Computed values

Crystal & Space group & Case & Theory & ΔG_pbx (pH 7, 1.23 V) [eV/atom] & Dissolved plus gaseous atom fraction on an O- and H-free basis (pH = 7, E = 1.23 V) [%] & Pilling–Bedworth ratio for the O-containing solids formed at pH 7 and 1.23 V \\
\hline
MnBe4Al & #216 & pH: 7 & a Pourbaix diagram (r2SCAN, with tabulated energies of ions and oxides) & 6.01 & 0.00 & 1.8 \\
V3Tc2O10 & P42/mnm & pH: 7 & a Pourbaix diagram (r2SCAN+U, with tabulated energies of ions and oxides) & 0.43 & 100 & 0.0 \\
CaBe5P4 & #10 & pH: 7 & a Pourbaix diagram (r2SCAN, with tabulated energies of ions and oxides) & 6.75 & 25 & 2.3 \\
Fe2PdSb6 & Pnnm & pH: 7 & a Pourbaix diagram (r2SCAN+rVV10, with tabulated energies of ions and oxides) & 4.00 & 44 & 0.8 \\